We ran PET-MAD-S 1.6 (machine-learned potential) on TaPbSe2 [P-6m2, no. 187] and found that its volume is 24.8 Å³/atom. In the lab, TaPbSe2 (P-6m2) shows a volume of 23.96 Å³/atom (diffraction).